Relaxed structures from a DFT study of interstitial Mn in AlF3 (R-3c)

They can include metastable forms and reference structures, such as a clean host or a free molecule. Learned potentials proposed many of the starting structures, and made any amorphous part.

A periodic cell (Al16F48Mn, charge -3, atomic moments summing to 2.1 μB), relaxed in r2SCAN with forces of up to 0.23 eV/Å left:
65
Lattice="-4.884 -8.4593 0 -9.768 0 0 -4.884 -2.8198 -8.323" pbc="T T T"
Al -17 -7.055 -8.302
Al -4.911 -2.876 -8.281
Al -12.219 -7.069 -8.24
Al -9.869 -2.8 -8.224
F -9.7 -5.776 -7.375
F -6.677 -5.689 -7.415
F -6.405 -3.273 -7.392
F -15.982 -8.175 -7.296
F -11.145 -8.14 -7.271
F -13.668 -3.948 -7.326
F -11.382 -3.106 -7.308
F -14.245 -9.812 -7.246
F -8.516 -7.712 -7.221
F -13.64 -7.389 -7.192
F -12 -5.658 -7.191
F -9.42 -9.975 -7.139
F -8.953 -3.654 -7.025
Al -14.635 -8.458 -6.166
Al -9.71 -8.468 -6.17
Al -12.317 -4.222 -6.185
Al -9.263 -5.32 -5.794
Al -6.769 -4.098 -5.799
F -10.108 -6.998 -5.322
F -10.81 -4.488 -5.326
F -5.232 -3.363 -5.314
F -7.635 -2.502 -5.271
F -13.323 -5.275 -5.155
F -15.63 -9.569 -5.139
F -8.294 -8.846 -5.073
F -13.196 -8.677 -5.113
F -15.089 -7.149 -5.1
F -12.591 -2.803 -5.14
F -10.733 -9.329 -5.02
Al -5.069 -5.537 -4.165
Mn -7.621 -5.437 -4.183
Al -12.182 -9.762 -4.073
Al -12.167 -1.441 -4.063
F -13.757 -6.677 -3.088
F -11.334 -5.894 -3.069
F -11.144 -2.552 -3.106
F -8.748 -1.678 -3.079
F -6.826 -8.557 -2.953
F -11.822 -8.417 -2.993
F -8.641 -6.859 -2.997
F -9.026 -4.153 -3.023
F -4.498 -4.229 -3.004
F -6.317 -2.397 -3.016
F -3.832 -1.77 -3.018
F -6.303 -6.027 -2.672
Al -12.245 -6.923 -2.107
Al -9.688 -2.896 -2.087
Al -4.885 -2.825 -1.985
Al -7.392 -7.165 -1.868
F -10.712 -3.99 -1.097
F -10.155 -1.442 -1.073
F -13.277 -8.033 -0.989
F -10.812 -7.366 -0.979
F -12.675 -5.613 -0.989
F -5.976 -3.906 -1.035
F -3.4 -3.196 -1.043
F -5.333 -1.391 -0.995
F -8.372 -8.239 -0.888
F -5.952 -7.431 -0.865
F -8.327 -3.137 -0.923
F -7.84 -5.716 -0.834

A periodic cell (Al16F48Mn, atomic moments summing to 4.5 μB), relaxed in r2SCAN:
65
Lattice="-4.884 -8.4593 0 -9.768 0 0 -4.884 -2.8198 -8.323" pbc="T T T"
Al -7.322 -7.04 -8.308
Al -9.77 -2.821 -8.311
Al -4.892 -2.818 -8.307
F -14.217 -9.867 -7.292
F -9.326 -9.873 -7.288
F -16.094 -8.137 -7.295
F -11.211 -8.14 -7.303
F -13.644 -7.379 -7.321
F -8.766 -7.381 -7.297
F -11.793 -5.639 -7.303
F -6.889 -5.637 -7.272
F -13.652 -3.905 -7.291
F -8.77 -3.901 -7.283
F -6.32 -3.166 -7.276
F -11.216 -3.139 -7.298
Al -9.773 -8.461 -6.275
Al -14.648 -8.449 -6.28
Al -12.207 -4.23 -6.274
Al -7.345 -4.231 -6.217
F -15.062 -7.039 -5.253
F -8.437 -5.427 -5.341
F -5.801 -4.589 -5.269
F -7.787 -2.678 -5.333
F -15.649 -9.524 -5.22
F -10.775 -9.52 -5.234
F -8.338 -8.784 -5.222
F -13.218 -8.702 -5.217
F -10.275 -7.094 -5.221
F -13.157 -5.328 -5.211
F -10.785 -4.572 -5.239
F -12.641 -2.821 -5.229
Al -17.096 -9.868 -4.203
Al -12.228 -9.781 -4.21
Al -14.571 -5.67 -4.197
Al -9.829 -5.699 -4.211
F -6.901 -8.499 -3.122
F -11.787 -8.429 -3.126
F -8.783 -6.755 -3.135
F -13.618 -6.736 -3.131
F -6.224 -6.156 -3.141
F -11.235 -5.995 -3.14
F -9.542 -4.242 -3.121
Mn -7.32 -4.225 -3.15
F -4.421 -4.238 -3.117
F -11.232 -2.472 -3.133
F -6.222 -2.317 -3.134
F -8.782 -1.717 -3.14
F -3.85 -1.736 -3.131
Al -7.344 -7.132 -2.06
Al -12.21 -7.047 -2.057
Al -9.833 -2.767 -2.065
Al -4.805 -2.797 -2.047
F -8.335 -8.197 -1.041
F -13.223 -8.127 -1.034
F -10.767 -7.377 -1.037
F -5.9 -7.397 -1.02
F -7.786 -5.748 -0.971
F -12.639 -5.625 -1.042
F -10.779 -3.878 -1.017
F -8.401 -3.09 -0.99
F -3.367 -3.104 -1.044
F -10.246 -1.373 -1.046
F -5.302 -1.397 -1.032
F -5.731 -3.85 -0.898
Al -7.309 -4.233 -0.043

A periodic cell (Al38F114Mn, charge +3, atomic moments summing to 3.9 μB), relaxed in r2SCAN:
153
Lattice="0 0 -12.4844 7.326 9.8692 4.1615 12.21 -1.4099 -4.1615" pbc="T T T"
F 12.623 -0.043 -15.634
Al 12.207 1.358 -14.616
F 11.198 0.301 -13.57
F 13.647 1.086 -13.575
F 11.755 2.764 -13.571
F 6.308 0.339 -13.519
F 8.759 1.079 -13.527
F 16.139 5.364 -13.399
Al 4.878 0.029 -12.463
Al 9.781 0.004 -12.515
Al 12.118 4.104 -12.52
Al 14.65 5.638 -12.494
F 10.786 -1.075 -11.477
F 3.425 -0.307 -11.458
F 8.346 -0.337 -11.479
F 10.209 1.423 -11.464
F 15.434 4.184 -11.506
F 13 5.69 -11.505
F 15.516 7.043 -11.502
F 18.029 8.049 -11.502
F 5.369 1.382 -11.398
F 3.495 2.996 -11.423
F 8.329 3.146 -11.435
F 13.134 3.147 -11.381
F 5.882 3.892 -11.417
F 10.772 3.935 -11.412
Al 4.939 2.787 -10.358
Al 9.753 2.8 -10.385
Al 14.581 2.789 -10.351
Al 17.153 7.003 -10.354
Al 12.213 7.125 -10.351
F 2 0.02 -9.391
F 11.77 -0.016 -9.359
F 9.323 4.234 -9.383
F 6.38 5.973 -9.406
F 11.229 5.955 -9.428
F 8.787 6.74 -9.419
F 16.633 8.438 -9.426
F 6.922 -0.038 -9.336
F 8.772 1.714 -9.348
F 13.632 1.727 -9.318
F 3.906 1.757 -9.319
F 6.361 2.496 -9.337
F 11.2 2.483 -9.342
F 4.46 4.25 -9.336
F 14.202 4.234 -9.343
F 16.094 5.953 -9.34
F 13.652 6.729 -9.34
F 11.758 8.482 -9.328
Al 2.429 1.435 -8.354
Al 5.035 5.621 -8.357
Al 9.737 5.658 -8.369
Al 7.344 1.406 -8.298
Al 12.187 1.391 -8.297
Al 14.651 5.638 -8.306
F 13.21 0.314 -7.289
F 3.408 0.363 -7.3
F 1.004 1.131 -7.303
F 5.878 1.077 -7.312
F 10.766 1.085 -7.256
F 7.768 2.819 -7.266
F 2.838 2.918 -7.335
F 10.731 4.566 -7.342
F 15.649 4.562 -7.253
F 8.3 5.315 -7.315
F 13.216 5.304 -7.256
F 15.074 7.034 -7.251
F 10.182 7.059 -7.323
F 8.287 8.769 -7.304
F 13.206 8.774 -7.254
F 8.322 0.321 -7.245
F 12.646 2.83 -7.222
F 5.852 4.537 -7.25
F 5.359 6.98 -7.219
Al 0.034 0.028 -6.282
Al 4.84 0.035 -6.291
Al 12.105 4.264 -6.305
Al 9.729 8.478 -6.283
Al 14.676 8.505 -6.28
Al 9.754 0.03 -6.207
Al 7.348 4.229 -6.226
F 14.192 1.414 -5.26
F 3.875 3.934 -5.264
F 11.733 5.694 -5.266
F 18.561 7.36 -5.26
F 11.203 8.173 -5.262
F 6.283 -0.274 -5.239
F 11.172 -0.347 -5.189
F 4.421 1.432 -5.247
F 9.337 1.433 -5.187
F 6.325 3.147 -5.214
F 11.246 3.212 -5.167
F 8.789 3.918 -5.197
F 6.906 5.644 -5.192
F 13.716 7.271 -5.158
F 8.78 7.384 -5.203
F 6.343 8.13 -5.165
F 16.123 8.11 -5.243
F 13.757 4.148 -5.093
F 16.511 5.608 -5.149
Al 4.885 2.799 -4.2
Mn 14.648 5.574 -4.172
Al 12.045 7.107 -4.166
Al 17.211 7.149 -4.184
Al 14.75 2.61 -4.12
Al 9.766 2.839 -4.143
Al 7.357 7.042 -4.142
F 5.903 1.721 -3.151
F 10.795 1.743 -3.16
F 3.451 2.474 -3.154
F 13.255 2.453 -3.168
F 15.248 4.059 -3.168
F 5.323 4.209 -3.173
F 13.077 5.966 -3.2
F 15.626 6.759 -3.229
F 12.6 8.472 -3.164
F 2.908 -0.026 -3.133
F 7.795 -0.022 -3.084
F 8.336 2.487 -3.109
F 10.208 4.235 -3.092
F 8.309 5.952 -3.091
F 5.883 6.725 -3.085
F 10.689 6.737 -3.115
F 7.784 8.468 -3.132
F 17.514 8.485 -3.098
Al 2.449 1.375 -2.117
Al 7.317 1.428 -2.064
Al 4.914 5.566 -2.133
Al 9.739 5.622 -2.052
F 1.426 0.326 -1.063
F 3.859 4.495 -1.101
F 11.214 8.796 -1.08
F 8.78 9.542 -1.065
F 3.869 1.103 -1.033
F 6.87 2.828 -1.036
F 8.752 4.545 -1.024
F 6.269 5.302 -1.016
F 11.227 5.292 -1.012
F 9.354 7.031 -1.019
F 16.054 8.778 -1.006
F 13.667 4.49 -0.916
F 14.146 7.068 -0.91
Al 7.316 4.214 0.015
Al 9.795 8.462 -0.032
Al 14.58 8.602 -0.028
F 7.745 5.652 1.004
F 5.883 7.405 1
F 10.868 7.36 0.987
F 8.361 8.138 1.005
F 13.246 8.201 1.107
Al 7.364 7.069 2.024
F 6.887 8.449 3.069
Al 7.308 9.84 4.126

A periodic cell (Al38F114Mn, charge +1, atomic moments summing to 3.9 μB), relaxed in r2SCAN:
153
Lattice="0 0 -12.4844 7.326 9.8692 4.1615 12.21 -1.4099 -4.1615" pbc="T T T"
F 12.61 -0.011 -15.605
Al 12.2 1.332 -14.512
F 6.312 0.327 -13.51
F 11.182 0.275 -13.53
F 8.759 1.068 -13.526
F 13.655 1.054 -13.525
F 16.11 5.295 -13.518
F 11.786 2.71 -13.399
Al 4.875 -0.003 -12.475
Al 9.75 -0.013 -12.473
Al 12.203 4.201 -12.438
F 3.431 -0.329 -11.455
F 12.611 5.645 -11.472
F 18.089 8.124 -11.461
F 10.768 -1.074 -11.433
F 8.321 -0.329 -11.444
F 5.31 1.403 -11.432
F 10.184 1.407 -11.445
F 3.476 3.155 -11.443
F 8.33 3.156 -11.44
F 13.245 3.174 -11.431
F 5.887 3.89 -11.434
F 10.764 3.902 -11.432
F 15.673 3.886 -11.447
F 15.658 7.384 -11.448
Al 4.901 2.806 -10.383
Al 9.757 2.812 -10.394
Al 14.674 2.816 -10.39
Al 12.206 7.055 -10.402
Al 17.091 7.054 -10.414
F 2.002 0.01 -9.369
F 6.904 -0.002 -9.36
F 11.79 0 -9.363
F 3.881 1.744 -9.352
F 8.759 1.741 -9.355
F 6.327 2.48 -9.351
F 11.201 2.48 -9.363
F 4.465 4.228 -9.362
F 9.337 4.229 -9.363
F 14.248 4.231 -9.365
F 6.324 5.972 -9.361
F 11.197 5.98 -9.364
F 16.099 5.976 -9.369
F 8.754 6.717 -9.367
F 13.643 6.7 -9.376
F 11.784 8.459 -9.36
F 16.651 8.45 -9.358
F 13.647 1.762 -9.349
Al 2.453 1.4 -8.31
Al 7.33 1.402 -8.314
Al 12.21 1.407 -8.323
Al 4.905 5.627 -8.311
Al 9.755 5.645 -8.332
Al 14.671 5.645 -8.337
F 3.45 0.334 -7.27
F 8.339 0.32 -7.286
F 13.226 0.343 -7.283
F 1.008 1.08 -7.284
F 5.896 1.07 -7.274
F 10.776 1.068 -7.282
F 2.868 2.815 -7.273
F 7.754 2.81 -7.272
F 12.614 2.816 -7.253
F 5.892 4.55 -7.281
F 10.764 4.556 -7.295
F 15.674 4.574 -7.285
F 8.331 5.297 -7.284
F 13.245 5.284 -7.296
F 5.316 7.044 -7.28
F 10.179 7.055 -7.285
F 15.072 7.055 -7.291
F 8.315 8.796 -7.294
F 13.207 8.793 -7.271
Al 9.772 -0.028 -6.264
Al 12.202 4.259 -6.286
Al 9.744 8.476 -6.261
Al 0.006 0.007 -6.247
Al 4.884 0.012 -6.227
Al 7.318 4.228 -6.248
Al 14.658 8.467 -6.248
F 11.784 5.752 -5.331
F 6.319 -0.341 -5.199
F 11.196 -0.336 -5.209
F 4.462 1.414 -5.19
F 9.342 1.384 -5.211
F 14.245 1.415 -5.211
F 6.325 3.157 -5.193
F 3.891 3.892 -5.195
F 8.749 3.878 -5.207
F 13.613 3.874 -5.16
F 6.907 5.647 -5.21
F 16.678 5.638 -5.209
F 8.762 7.394 -5.206
F 13.652 7.407 -5.196
F 18.546 7.379 -5.214
F 6.32 8.144 -5.22
F 16.095 8.116 -5.212
F 11.179 8.185 -5.2
F 11.183 3.223 -5.144
Al 4.893 2.822 -4.15
Al 9.686 2.767 -4.188
Al 14.731 2.784 -4.191
Al 17.12 7.049 -4.185
Al 7.315 7.076 -4.188
Al 12.195 7.127 -4.215
F 2.879 0.009 -3.116
F 7.75 0.001 -3.112
F 5.887 1.743 -3.106
F 10.8 1.812 -3.105
F 13.267 2.399 -3.124
F 3.457 2.49 -3.113
F 8.312 2.459 -3.12
F 5.326 4.238 -3.123
F 10.076 4.229 -3.12
Mn 12.187 4.233 -3.114
F 15.024 4.231 -3.12
F 8.312 6.005 -3.122
F 13.268 6.064 -3.118
F 10.797 6.647 -3.136
F 5.894 6.734 -3.138
F 15.693 6.712 -3.123
F 17.538 8.45 -3.138
F 7.755 8.471 -3.135
F 12.613 8.469 -3.122
Al 2.448 1.408 -2.085
Al 7.307 1.395 -2.057
Al 4.909 5.656 -2.102
Al 9.682 5.688 -2.053
Al 14.73 5.682 -2.051
F 3.9 4.579 -1.051
F 13.615 4.593 -1.077
F 11.182 5.233 -1.098
F 1.427 0.347 -1.043
F 3.874 1.076 -1.035
F 6.901 2.817 -1.03
F 8.743 4.581 -1.03
F 6.324 5.305 -1.044
F 9.342 7.074 -1.033
F 14.246 7.052 -1.032
F 11.201 8.799 -1.037
F 16.086 8.789 -1.045
F 8.764 9.541 -1.039
Al 7.311 4.225 0.016
Al 19.523 8.45 -0.018
Al 9.771 8.485 0.014
Al 14.655 8.47 0.011
F 7.75 5.638 1.039
F 5.899 7.38 1.028
F 10.776 7.393 1.037
F 8.339 8.129 1.043
F 13.22 8.12 1.041
Al 7.326 7.047 2.075
F 6.891 8.458 3.106

A periodic cell (Al38F114Mn, charge -1, atomic moments summing to 3.8 μB), relaxed in r2SCAN with forces of up to 0.17 eV/Å left:
153
Lattice="0 0 -12.4844 7.326 9.8692 4.1615 12.21 -1.4099 -4.1615" pbc="T T T"
F 12.728 -0.071 -15.538
Al 12.235 1.29 -14.445
F 6.343 0.353 -13.533
F 8.783 1.037 -13.514
F 13.698 1.077 -13.471
F 11.843 2.801 -13.495
F 11.285 0.231 -13.379
Al 4.92 0.009 -12.501
Al 9.757 -0.016 -12.46
Al 12.208 4.234 -12.46
F 3.465 -0.319 -11.456
F 15.612 3.912 -11.462
F 10.746 -1.11 -11.395
F 8.326 -0.352 -11.434
F 5.317 1.407 -11.444
F 10.173 1.392 -11.426
F 3.465 3.125 -11.443
F 13.228 3.147 -11.438
F 8.343 3.168 -11.438
F 5.887 3.908 -11.428
F 10.795 3.859 -11.428
F 12.669 5.627 -11.408
F 15.652 7.369 -11.429
F 18.109 8.117 -11.411
Al 4.89 2.815 -10.403
Al 9.761 2.812 -10.384
Al 14.652 2.813 -10.395
Al 12.221 7.056 -10.405
Al 17.093 7.051 -10.39
F 2.02 0.015 -9.364
F 6.879 -0.001 -9.403
F 11.811 -0.033 -9.38
F 13.643 1.714 -9.4
F 8.698 1.758 -9.396
F 11.196 2.407 -9.384
F 6.294 2.461 -9.388
F 4.428 4.241 -9.381
F 14.232 4.225 -9.361
F 9.367 4.266 -9.407
F 6.28 5.988 -9.361
F 11.16 6.037 -9.424
F 16.095 5.964 -9.361
F 8.732 6.736 -9.381
F 11.805 8.478 -9.378
F 3.889 1.738 -9.348
F 13.644 6.705 -9.343
F 16.664 8.441 -9.341
Al 9.748 5.672 -8.352
Al 2.475 1.39 -8.289
Al 7.304 1.385 -8.336
Al 12.225 1.381 -8.331
Al 14.673 5.626 -8.316
Al 4.826 5.671 -8.348
Al 7.322 9.862 -8.302
F 8.352 0.248 -7.394
F 12.664 2.82 -7.364
F 8.274 5.291 -7.362
F 3.448 0.298 -7.264
F 13.293 0.336 -7.316
F 10.917 0.786 -7.256
F 5.866 0.985 -7.318
F 1.024 1.053 -7.274
F 2.903 2.808 -7.263
F 7.424 2.813 -7.281
F 9.729 2.791 -7.285
F 15.708 4.541 -7.303
F 5.774 4.619 -7.282
F 10.915 4.827 -7.349
F 15.099 7.04 -7.277
F 5.283 7.068 -7.295
F 10.14 7.111 -7.321
F 8.328 8.785 -7.284
F 13.225 8.777 -7.298
F 13.308 5.288 -7.245
Al 9.741 -0.155 -6.281
Al 12.224 4.231 -6.251
Al 7.192 4.284 -6.288
Al 9.777 8.485 -6.251
Al 4.886 -0.016 -6.216
Al 14.653 8.448 -6.244
Al 9.884 2.821 -5.61
F 9.164 1.225 -5.33
F 8.604 3.98 -5.286
F 6.321 -0.342 -5.187
F 4.449 1.409 -5.214
F 14.248 1.416 -5.191
F 6.238 3.211 -5.201
F 3.853 3.893 -5.177
F 13.797 3.936 -5.185
F 16.651 5.602 -5.228
F 6.84 5.706 -5.245
F 11.836 5.767 -5.233
F 18.537 7.337 -5.204
F 8.769 7.404 -5.208
F 13.666 7.425 -5.161
F 6.32 8.139 -5.188
F 16.099 8.101 -5.21
F 11.207 8.188 -5.194
F 11.141 -0.395 -5.143
Al 14.734 2.815 -4.167
Al 17.081 6.986 -4.195
Al 7.342 7.052 -4.167
Al 4.882 2.801 -4.139
Mn 11.507 3.235 -4.06
Al 12.2 7.095 -4.148
F 15.628 6.675 -3.159
F 2.878 -0.009 -3.096
F 7.755 -0.036 -3.123
F 5.837 1.7 -3.11
F 13.284 2.435 -3.079
F 3.45 2.492 -3.104
F 8.236 2.526 -3.109
F 5.333 4.213 -3.113
F 15.101 4.203 -3.077
F 8.352 6.005 -3.124
F 13.19 5.954 -3.122
F 5.914 6.715 -3.116
F 10.779 6.81 -3.074
F 17.524 8.32 -3.108
F 12.662 8.444 -3.078
F 7.766 8.463 -3.128
F 10.884 1.573 -2.974
F 10.325 4.361 -2.965
Al 2.456 1.41 -2.07
Al 7.378 1.457 -2.129
Al 4.922 5.614 -2.097
Al 14.621 5.643 -2.086
Al 7.326 9.846 -2.08
Al 9.773 5.684 -2.035
F 16.056 8.659 -1.087
F 1.408 0.355 -1.047
F 3.876 1.077 -1.029
F 6.874 2.804 -0.982
F 3.958 4.528 -1.022
F 8.758 4.615 -0.997
F 13.633 4.565 -1.039
F 6.338 5.319 -1.036
F 16.058 5.342 -1.047
F 14.184 7.037 -1.036
F 9.312 7.084 -1.018
F 11.199 8.801 -1.015
F 8.762 9.534 -1.03
F 11.209 5.382 -0.926
Al 7.33 4.219 -0.001
Al 14.65 8.448 0.013
Al 9.76 8.469 0.022
F 5.866 7.325 1.023
F 10.783 7.4 1.034
F 8.31 8.135 1.046
F 13.218 8.112 1.038
F 7.735 5.636 1.059
Al 7.3 7.046 2.075
F 6.883 8.454 3.123

A periodic cell (Al38F114Mn, charge -2, atomic moments summing to 3.1 μB), relaxed in r2SCAN with forces of up to 0.18 eV/Å left:
153
Lattice="0 0 -12.4844 7.326 9.8692 4.1615 12.21 -1.4099 -4.1615" pbc="T T T"
F 12.703 -0.092 -15.511
Al 12.194 1.281 -14.403
F 6.334 0.34 -13.539
F 8.77 1.025 -13.504
F 11.249 0.188 -13.369
F 13.612 1.033 -13.364
F 11.745 2.765 -13.406
Al 4.9 0.007 -12.512
Al 12.193 4.213 -12.455
Al 19.533 8.458 -12.463
Al 9.739 -0.03 -12.448
F 3.448 -0.322 -11.466
F 5.266 1.423 -11.484
F 15.617 3.902 -11.476
F 10.73 -1.122 -11.377
F 8.31 -0.358 -11.432
F 10.156 1.388 -11.421
F 13.232 3.137 -11.442
F 8.351 3.18 -11.448
F 5.894 3.918 -11.437
F 10.793 3.881 -11.387
F 12.665 5.617 -11.413
F 15.654 7.382 -11.444
F 18.103 8.113 -11.416
Al 4.795 2.853 -10.48
Al 9.755 2.816 -10.375
Al 14.66 2.803 -10.408
Al 12.225 7.046 -10.411
Al 17.093 7.05 -10.401
F 2 -0.003 -9.359
F 6.866 -0.004 -9.407
F 11.815 -0.032 -9.383
F 13.65 1.706 -9.417
F 3.817 1.755 -9.401
F 8.668 1.77 -9.415
F 6.216 2.44 -9.428
F 11.188 2.394 -9.382
F 14.243 4.228 -9.406
F 4.416 4.251 -9.388
F 9.37 4.255 -9.381
F 6.287 5.977 -9.367
F 11.192 6.019 -9.401
F 16.092 5.969 -9.393
F 8.752 6.702 -9.374
F 13.692 6.745 -9.413
F 11.802 8.461 -9.38
F 16.65 8.426 -9.335
Al 7.265 1.405 -8.369
Al 14.663 5.632 -8.353
Al 4.827 5.665 -8.36
Al 2.462 1.375 -8.286
Al 12.238 1.393 -8.326
Al 9.789 5.643 -8.312
F 8.334 0.287 -7.398
F 12.711 2.83 -7.392
F 15.75 4.558 -7.4
F 13.207 5.347 -7.426
F 3.451 0.288 -7.279
F 13.295 0.309 -7.347
F 10.931 0.782 -7.263
F 5.852 1.002 -7.322
F 2.919 2.789 -7.259
F 7.412 2.837 -7.335
F 9.724 2.767 -7.265
F 5.783 4.633 -7.277
F 10.902 4.796 -7.27
F 8.282 5.3 -7.348
F 15.081 7.039 -7.288
F 5.28 7.072 -7.316
F 10.154 7.111 -7.316
F 8.323 8.772 -7.287
F 13.21 8.785 -7.3
F 1.034 1.01 -7.24
Al 9.729 -0.115 -6.284
Al 7.215 4.271 -6.293
Al 9.77 8.479 -6.251
Al 4.883 -0.015 -6.223
Al 12.405 4.254 -6.155
Al 14.637 8.44 -6.244
Al 9.978 2.864 -5.596
F 14.162 4.455 -5.479
F 9.19 1.26 -5.321
F 8.626 3.963 -5.285
F 11.83 5.809 -5.257
F 6.317 -0.332 -5.197
F 4.447 1.405 -5.223
F 14.248 1.409 -5.246
F 6.254 3.189 -5.216
F 3.865 3.888 -5.192
F 16.675 5.611 -5.239
F 6.846 5.685 -5.242
F 18.532 7.34 -5.178
F 8.764 7.394 -5.208
F 13.658 7.437 -5.158
F 6.316 8.121 -5.191
F 16.088 8.093 -5.216
F 11.202 8.212 -5.189
F 11.133 -0.408 -5.15
Al 14.469 2.994 -4.336
Al 7.342 7.031 -4.163
Al 17.068 6.983 -4.183
Al 4.891 2.799 -4.149
Mn 11.718 3.109 -4.112
Al 12.189 7.098 -4.15
F 8.371 5.966 -3.153
F 15.618 6.678 -3.156
F 2.87 -0.033 -3.108
F 7.75 -0.035 -3.125
F 5.84 1.688 -3.12
F 3.455 2.47 -3.14
F 8.226 2.537 -3.087
F 5.338 4.199 -3.123
F 15.027 4.233 -3.109
F 13.163 5.994 -3.097
F 5.928 6.685 -3.111
F 10.766 6.822 -3.082
F 17.489 8.339 -3.109
F 7.747 8.44 -3.116
F 12.66 8.458 -3.088
F 10.859 1.565 -2.955
F 10.441 4.344 -3.022
F 13.26 2.385 -2.839
Al 2.452 1.408 -2.088
Al 7.373 1.452 -2.124
Al 4.883 5.596 -2.098
Al 9.8 5.627 -2.08
Al 14.597 5.633 -2.095
Al 7.315 9.83 -2.063
F 3.874 1.05 -1.067
F 3.905 4.526 -1.066
F 6.324 5.297 -1.05
F 16.047 5.331 -1.059
F 16.04 8.69 -1.093
F 1.405 0.353 -1.049
F 6.862 2.784 -0.972
F 8.755 4.579 -1.041
F 13.607 4.56 -1.035
F 9.328 7.044 -1.034
F 14.189 7.037 -1.035
F 11.201 8.791 -1.023
F 8.756 9.498 -1.027
F 11.195 5.36 -0.922
Al 7.326 4.216 -0.017
Al 9.763 8.435 0.009
Al 14.642 8.454 0.004
F 3.413 3.221 0.97
F 7.743 5.636 1.037
F 5.873 7.337 1.037
F 10.781 7.374 1.034
F 8.322 8.11 1.045
F 13.197 8.118 1.013
Al 7.318 7.032 2.082
F 6.902 8.443 3.127

A periodic cell (Al38F114Mn, atomic moments summing to 4.7 μB), relaxed in r2SCAN with forces of up to 0.10 eV/Å left:
153
Lattice="0 0 -12.4844 7.326 9.8692 4.1615 12.21 -1.4099 -4.1615" pbc="T T T"
F 12.632 0.023 -15.661
Al 11.932 1.382 -14.685
F 6.313 0.345 -13.514
F 13.527 1.016 -13.542
F 8.721 1.081 -13.455
F 16.101 5.29 -13.493
F 11.19 0.299 -13.444
F 11.776 2.777 -13.352
Al 4.897 0.015 -12.463
Al 9.75 0.002 -12.455
Al 12.198 4.232 -12.414
F 12.624 5.69 -11.479
F 15.659 7.403 -11.451
F 18.1 8.122 -11.47
F 10.741 -1.066 -11.398
F 3.458 -0.313 -11.432
F 8.32 -0.33 -11.419
F 5.37 1.395 -11.407
F 10.184 1.424 -11.418
F 8.357 3.187 -11.437
F 13.247 3.229 -11.394
F 5.954 3.919 -11.392
F 15.699 3.897 -11.42
F 10.767 3.954 -11.385
Al 12.206 -1.386 -10.404
Al 4.938 2.817 -10.378
Al 9.767 2.827 -10.381
Al 14.677 2.826 -10.392
Al 12.213 7.084 -10.397
Al 17.096 7.078 -10.418
F 11.786 0.006 -9.351
F 8.762 1.747 -9.357
F 13.656 1.743 -9.378
F 3.841 1.789 -9.396
F 11.213 2.495 -9.357
F 6.334 5.985 -9.358
F 11.196 6.002 -9.385
F 16.094 6 -9.372
F 8.76 6.719 -9.36
F 13.64 6.711 -9.361
F 16.653 8.463 -9.353
F 2.024 -0.011 -9.344
F 6.89 -0.004 -9.35
F 6.337 2.48 -9.332
F 4.493 4.233 -9.346
F 9.341 4.233 -9.335
F 14.252 4.237 -9.341
F 11.791 8.48 -9.35
Al 2.386 1.458 -8.362
Al 7.341 1.403 -8.306
Al 12.227 1.412 -8.331
Al 4.931 5.627 -8.288
Al 9.77 5.66 -8.325
Al 14.674 5.658 -8.327
F 8.343 0.296 -7.316
F 3.456 0.398 -7.301
F 13.247 0.36 -7.281
F 1.009 1.098 -7.251
F 5.906 1.085 -7.268
F 10.795 1.074 -7.301
F 7.77 2.808 -7.282
F 12.7 2.838 -7.328
F 2.85 2.859 -7.315
F 10.83 4.624 -7.319
F 15.678 4.589 -7.286
F 5.318 7.062 -7.278
F 10.189 7.082 -7.295
F 15.08 7.062 -7.279
F 8.328 8.823 -7.286
F 13.212 8.782 -7.269
F 5.957 4.587 -7.25
F 8.385 5.298 -7.243
F 13.26 5.32 -7.242
Al 9.775 -0.011 -6.268
Al 12.224 4.217 -6.299
Al 9.751 8.486 -6.253
Al 4.867 0.039 -6.245
Al 7.404 4.199 -6.188
Al 14.649 8.466 -6.233
F 11.179 3.12 -5.357
F 11.223 -0.364 -5.273
F 9.309 1.384 -5.281
F 6.303 -0.339 -5.209
F 4.459 1.426 -5.183
F 14.265 1.433 -5.207
F 6.321 3.15 -5.201
F 8.781 3.765 -5.175
F 3.884 3.894 -5.19
F 6.961 5.632 -5.161
F 16.68 5.649 -5.204
F 8.772 7.395 -5.202
F 13.644 7.38 -5.187
F 18.544 7.379 -5.207
F 11.199 8.114 -5.23
F 16.079 8.112 -5.198
F 6.326 8.15 -5.235
F 13.61 3.864 -5.123
F 11.811 5.594 -5.124
Al 12.206 -1.391 -4.18
Al 4.908 2.835 -4.15
Al 14.795 2.8 -4.178
Al 7.314 7.103 -4.187
Al 12.2 7.11 -4.165
Al 17.113 7.054 -4.173
Al 9.876 2.565 -4.034
F 15.139 4.282 -3.153
F 9.973 4.475 -3.236
F 5.864 6.784 -3.155
F 7.737 8.529 -3.163
F 2.902 0.041 -3.117
F 7.725 0.01 -3.109
F 10.325 0.977 -3.121
F 5.899 1.772 -3.094
F 3.479 2.51 -3.101
F 8.344 2.495 -3.063
Mn 12.036 3.922 -3.116
F 5.346 4.269 -3.144
F 13.219 5.973 -3.11
F 15.675 6.735 -3.113
F 10.792 6.785 -3.076
F 12.637 8.489 -3.125
F 17.532 8.458 -3.146
F 13.55 2.419 -2.99
F 8.245 6.139 -3.016
Al 2.463 1.432 -2.071
Al 7.333 1.421 -2.055
Al 4.926 5.679 -2.114
Al 9.678 5.745 -2.052
Al 14.721 5.662 -2.054
F 1.45 0.347 -1.052
F 3.913 4.596 -1.101
F 13.602 4.567 -1.097
F 11.195 5.252 -1.107
F 11.186 8.828 -1.05
F 16.084 8.785 -1.055
F 3.887 1.091 -1.015
F 6.893 2.839 -1.015
F 8.757 4.607 -1.022
F 6.329 5.328 -1.042
F 9.351 7.089 -0.97
F 14.234 7.051 -1.037
F 8.752 9.551 -1.028
Al 7.335 4.249 0.012
Al 9.772 8.519 0.027
Al 14.656 8.489 -0.002
F 3.637 3.16 0.948
F 7.767 5.675 1.033
F 5.898 7.394 1.042
F 13.224 8.136 1.04
F 10.784 7.435 1.051
F 8.345 8.165 1.071
Al 7.332 7.067 2.084
F 6.908 8.46 3.127
